In4SnSe2S6 (No. 8) by r²SCAN+rVV10 -> G 23 GPa, Young modulus 62 GPa
V5Al2C3 (No. 166) by r²SCAN -> volume 11 Å³ per atom
CdSc2Te4 (No. 227) by r²SCAN+rVV10 -> formation energy -1.2 eV atom⁻¹
Ti4GeN2 (No. 63) by r²SCAN -> volume 12 Å³ per atom
La2Zr2O5S2 (I4/mmm) by r²SCAN -> volume 18 Å³ per atom
Mg2PtO4 (Imma) by r²SCAN -> volume 11 Å³ per atom
Hg3ZnS4 (No. 215) by DD-RSH-CAM with spin-orbit coupling -> calculated VBM–CBM gap 1.3 eV
CaMg2 (P63/mmc) by r²SCAN -> formation energy -0.1 eV atom⁻¹; vs lab value: formation enthalpy -39.4 kJ/mol (Laves phase, 298 K, acid solution calorimetry)
monoclinic As2Se3 (P21/c) by r²SCAN+D4 -> volume 29 Å³ per atom; vs lab value: volume 25.93 Å³/atom (diffraction)
Ni7Pt4Te (No. 139), (001) surface by RPBE (remark: on (001), next to Ni) -> DFT-RPBE H2 dissociation barrier starting from the gas-phase molecule 2.27 eV, H2 dissociation TS energy (RPBE) 2.27 eV
(CO2)5(BCl3) (R3) by r²SCAN+rVV10 -> volumetric mass density 1.64 g/cm3, cohesive energy 5.38 eV atom⁻¹
ThAuH (No. 63), (131) surface by r²SCAN -> work function φ 3.4 eV